Calculated properties

TPSS predicts that Ba₃CdO₄ (barium cadmium oxide) [Cmmm] (keeping the Ba₃SrO₄ lattice) (remark: doubtful) has a hole conductivity effective mass (directional harmonic mean) of 1.005 m0.
PET-OMAD-S (machine-learned potential) gives Nb2GaSi [P63/mmc] a wavenumber of the lowest-lying optical phonon at the Brillouin zone centre (negative if imaginary) of 100.3 cm⁻¹.
DFT (PBEsol) gives Ba₂ZnB₂O₆ [R3̄m] a V/N of 12.3 Å^3/atom. In experiments on Ba2ZnB2O6 (Pca21), the volume is 15.12 Å³/atom (diffraction).
B3LYP gives Cs₂La₂TeSe₃ [P3m1] a theoretical minimum direct energy gap of 3.354 eV.
hybrid DFT (HSE06) predicts that AgBC₄PN₃ [R3m] ([112̄0] axis strained uniaxially by +1.2%) has a theoretical band gap Eg of 5.07 eV.
optB88-vdW predicts that Cd₂LuPt intermetallic [Cmcm] (remark: doubtful: it includes the strain energy of another functional's geometry) has a formation energy per atom of -0.59 eV atom⁻¹.
DFT (PBEsol) predicts that GdCoPbSi₂ (gadolinium cobalt lead silicide) [Aem2] (P = 5 GPa) has a net magnetization of 1.37 μB per atom.
DFT (r2SCAN) predicts that BaVAs₂O₈ [C2/m] (P = 15 GPa) has a largest on-site spin moment of 0.977 μB.
PET-OMat-S (machine-learned potential) gives Fe₅WSi₄ (iron tungsten silicide) [P4/mmm] an elastic stiffness constant C44 of 128.6 GPa, a Poisson's ratio from the Hill-averaged bulk and shear moduli of 0.273, a longitudinal sound velocity vl (polycrystalline) of 6.974 km s⁻¹, a S-wave velocity of the polycrystalline material of 3.899 km s⁻¹ and a Debye temperature (elastic) of 581.2 K.
hybrid DFT (HSE06) gives NbMn₂S₆ (niobium manganese sulfide) [C2/m] a DOS within ~0.2 eV of EF of 0.200 states/eV per atom, a spin polarization near the Fermi level of 61.11 % and a largest on-site spin moment of 3.553 μB.
GW (G0W0@PBE) gives Mg₂CdHg₃O₆ (magnesium cadmium mercury oxide) [C2/m] a theoretical band gap Eg of 2.81 eV.
DFT (PBEsol) gives KAu2P [I-42d] an elastic stiffness constant C44 of 2.82 GPa.
BLYP gives GaScAl₂N₄ (gallium scandium aluminum nitride) [I4̄m2] a theoretical minimum direct energy gap of 1.839 eV.
DFT (r2SCAN) gives TiPd3 [Pmmn] (+3% biaxial strain in the (001) plane, other dimensions held) an energy relative to the unstrained structure of 32.76 meV atom⁻¹ and a mean biaxial stress (tension positive) of 11.02 GPa.
DFT (PBEsol) gives RbSbV2O6 [I-42m] (remark: doubtful) a V/N of 11.1 Å^3/atom.
WC gives Sr₂BiI (strontium bismuth iodide) [R3̄m] a theoretical band gap Eg of 1.09 eV.